Computed values

HSE06 run on AsB2Bi (space group P-4m2, no. 115) finished: theoretical min. direct gap = 1.327 eV
LDA run on Al3In2Sb5 (space group R3m, no. 160) finished: theoretical min. direct gap = 0.436 eV
evGW@r2SCAN run on calcium peroxide (CaO2) (space group C2/c, no. 15), -1.5% biaxial strain in the (001) plane finished: theoretical min. direct gap = 7.431 eV
HSE06 run on C4HfSiTi2 (space group P3m1, no. 156), -0.8% biaxial strain in the (0001) plane finished: theoretical min. direct gap = 1.570 eV
PBEsol run on Br4I2Rb2Te (space group I4/m, no. 87) finished: theoretical min. direct gap = 2.052 eV
LC-ωPBE run on Ru2SiZr (space group Fm-3m, no. 225), -3% uniaxial strain along [001] finished: theoretical min. direct gap = 4.798 eV
PBEsol run on Ca4BiSe2I (space group I4/mmm), on the lattice of Ca4BiTe2I finished: theoretical min. direct gap = 1.210 eV
r2SCAN run on lithium nitridoborate (Li3BN2) (space group P42/mnm, no. 136), at 5 GPa finished: theoretical min. direct gap = 4.603 eV
LDA run on InAlSe3 (space group Cc) finished: theoretical min. direct gap = 1.127 eV
r2SCAN run on AsCl5Cs2 (space group I4mm, no. 107), on the lattice of Fr2AsCl5 finished: theoretical min. direct gap = 3.691 eV
B1WC run on GeMgO8P2 (space group C2/m, no. 12) finished: theoretical min. direct gap = 5.484 eV
HSE06 run on BiO4Rb2Sb (space group C2, no. 5), -3% uniaxial strain along [100] finished: theoretical min. direct gap = 3.054 eV
r2SCAN run on AlLuO6Y2 (space group R-3, no. 148), +1% biaxial strain in the (10-10) plane finished: theoretical min. direct gap = 4.786 eV
HSE06 run on InGa2AlSb4 (space group Amm2), -1% biaxial strain in the (100) plane finished: theoretical min. direct gap = 0.838 eV, energy relative to the unstrained structure = 2.193 meV per atom, ⟨σ_∥⟩ (tension positive) = -1.118 GPa
r2SCAN+rVV10 run on tin(IV) sulfide (SnS2) (space group R-3m, no. 166), +4.5% uniaxial strain along [1-100] finished: theoretical min. direct gap = 1.891 eV; vs measured: unstrained SnS2 (CdI2 type (C6), P-3m1): smallest direct gap 2.88 eV (direct transition, optical absorption)
PBE0 run on InGaS2 (space group R3m) finished: theoretical min. direct gap = 2.603 eV
HSE06 run on B2 barium telluride, -1.5% biaxial strain in the (001) plane finished: theoretical min. direct gap = 1.634 eV
GW (G₀W₀@r2SCAN) run on α-lead monoxide (space group P4/nmm, no. 129) finished: theoretical min. direct gap = 2.590 eV; vs measured: smallest direct gap 2.84 eV (300 K, optical absorption)
r2SCAN run on Al2GaN4Sc (space group R3m, no. 160) finished: theoretical min. direct gap = 3.178 eV
HSE06 run on MgZnSe2 (space group P3m1), at 1.5 GPa finished: theoretical min. direct gap = 2.859 eV
vdW-DF-cx run on Rb2AsCl5 (space group I4mm) finished: theoretical min. direct gap = 3.310 eV
DD-r2SCANH run on Bi2BrISe2 (space group Pm, no. 6), +0.8% uniaxial strain along [001] finished: theoretical min. direct gap = 2.505 eV
HSE06 run on PbSSeSn (space group R3m, no. 160) finished: theoretical min. direct gap = 0.306 eV
r2SCAN run on K3Ta2BiO9 (space group P-3m1), +2.25% biaxial strain in the (0001) plane, other dimensions held finished: theoretical min. direct gap = 1.683 eV